DFT results

According to r2SCAN+U, CoGa2TiO6 (space group R3) has a ΔEf of -2.30 eV per atom.

At the r2SCAN+U shifted to the HSE06 gap level, BaZnFe6O11 (space group R-3m) shows a direct absorption edge (α = 1 μm⁻¹) of 3.18 eV, a calculated absorption onset relative to the band gap of 0.54 eV, a direct absorption edge (α = 10 μm⁻¹) of 3.76 eV, an α_direct at λ = 589 nm of 0.00 per μm and a photovoltaic efficiency limit of a 0.5 μm film from direct optical transitions of 2.4 %.

According to r2SCAN+rVV10 shifted to the HSE06 gap, Na2CaOsCl8 (space group P2/m) has a n(589 nm) at 41° from the a axis of 1.88, an index of refraction for b-polarized light (589 nm) of 1.91 and a n (λ = 589 nm, E at 42° to c) of 2.04.

According to r2SCAN, EuAg2Si2 (space group I4/mmm) has a dNN(Si–Si) of 2.30 Å, a dNN(Ag–Si) of 2.61 Å and a dNN(Eu–Si) of 3.24 Å.

According to r2SCAN, Ba8Rh3Ag2 (space group C2/m) has a Ba 5p electron count per atom (filled states) of 6.0, a barycentre of the filled part of the Ba 5p band referenced to the Fermi energy of -13.90 eV, a Rh 4d electron count per atom (filled states) of 9.1, a barycentre of the filled part of the Rh 4d band referenced to the Fermi energy of -1.53 eV, an Ag 4d electron count per atom (filled states) of 9.9 and a barycentre of the filled part of the Ag 4d band referenced to the Fermi energy of -4.88 eV.

At the HSE06 level, Ca2HfMoO6 (space group P21/c) shows a calculated bandgap of 1.76 eV.

According to r2SCAN, NdSb5O12 (space group R-3m) has an electron mass m* in the basal (ab) plane of 1.3 m_0 and an effective electron mass in the c direction of 1.8 m_0.

At the r2SCAN+rVV10 level, KTl5Br6 (space group C2/m) shows a mh at 29° to [001] of 0.54 m_0, an effective mass of holes at 29° to the bc-plane normal of 0.73 m_0 and a m*h,b of 1.3 m_0.

At the r2SCAN level, TlPt2Se3 (space group P-3m1) shows an electron mass m* in the basal (ab) plane of 0.35 m_0 and an effective electron mass in the c direction of 0.53 m_0.

At the r2SCAN+rVV10 level, Pb3Po2At2 (space group C2/m) shows an EFG Vzz (Po) of -9.33 ×10²¹ V/m², a ηQ(Po) of 0.22, an EFG Vzz (At) of 27.0 ×10²¹ V/m² and a ηQ(At) of 0.26.

At the r2SCAN+rVV10 level, Rb3Sm3US8 (space group R-3m) shows a ⟨q_Bader⟩(Rb) of 0.82 e, a ⟨q_Bader⟩(Sm) of 1.96 e, a ⟨q_Bader⟩(U) of 2.13 e and a ⟨q_Bader⟩(S) of -1.31 e.

At the r2SCAN level, Nb3S (space group I-42m) shows a dNN(Nb–S) of 2.50 Å.

According to r2SCAN, Mg3Ag6In2 (space group C2/m) has a volume of 19.1 A^3/atom.

According to r2SCAN+rVV10, Y8BiSb3Te4 (space group R-3m) has a dNN(Y–Sb) of 3.04 Å, a dNN(Y–Bi) of 3.08 Å and a dNN(Y–Te) of 3.10 Å.

According to r2SCAN, Pt3CuAs8 (space group R-3) has a ⟨ε2^inter⟩ (800–2500 nm) of 17.

At the r2SCAN+rVV10 level, Cs6AgBr5 (space group C2/m) shows a hole mass 12° off [10−1] of 7.0 m_0, a m*h,b of 12 m_0 and a hole mass 12° off [101] of 14 m_0.

According to r2SCAN, La2CoNi3Sb4 (space group P-4m2) has an electronic density of states N(EF) with SO coupling of 0.32 per eV per atom.

At the r2SCAN level, Ti2NbN3 (space group Immm) shows a modulus of elasticity in shear of 184 GPa, an elastic modulus (E) of 460 GPa, a Poisson's ratio (μ) of 0.25, a ρ of 6.44 g/cm^3, a bulk modulus −V(∂P/∂V) of 306 GPa and a universal anisotropy index A^U of 0.38.

At the r2SCAN level, Chevrel-phase YbMo6S8 shows an average QTAIM atomic volume of Yb of 16.3 Å3, an average QTAIM atomic volume of Mo of 13.2 Å3 and an average QTAIM atomic volume of S of 22.5 Å3.

According to r2SCAN shifted to the HSE06 gap, Rb3Ag2SrF9 (space group C2/m) has a n(589 nm) at 29° from the a axis of 0.10, an index of refraction for b-polarized light (589 nm) of 0.13 and a n (λ = 589 nm, E at 30° to c) of 2.15.

At the r2SCAN level, HfMoMn (space group Imma) shows a Hf 5d electron count per atom (filled states) of 3.0, a barycentre of the filled part of the Hf 5d band referenced to the Fermi energy of -1.93 eV, a Mo 4d electron count per atom (filled states) of 5.4, a barycentre of the filled part of the Mo 4d band referenced to the Fermi energy of -2.42 eV, a Mn 3d electron count per atom (filled states) of 5.7 and a barycentre of the filled part of the Mn 3d band referenced to the Fermi energy of -2.23 eV.

At the HSE06 level, Na2CO3 (space group C2/m) shows a calculated Eg (direct) of 6.06 eV and a calculated Eg^SOC of 6.01 eV.

According to r2SCAN, CaGe(PO4)2 (space group C2/m) has a volume of 11.5 A^3/atom. In experiments on CaGe(PO4)2 (C2/c), the volume is 11.48 Å³/atom (293 K, diffraction).

At the r2SCAN+rVV10 level, ordered SnTe0.75S0.25 (space group Pmn21) shows a volume of 30.8 A^3/atom.